Calculated properties

With r²SCAN, we obtain for Ti2Mn3Sb (P-3m1) a K0 of 93 GPa.
Calculations on orthorhombic Tb2MgS4 (Pca21) with r²SCAN yield a K0 of 78 GPa.
When VO2 (P21/c) is measured, the bulk modulus is 213 GPa (monoclinic M1, 300 K, high-pressure powder XRD). Calculations on vanadium(IV) oxide(M1) with r²SCAN+U yield a K0 of 197 GPa.
Calculations on trigonal CaMgMnN2 (P-3m1) with r²SCAN yield a K0 of 113 GPa.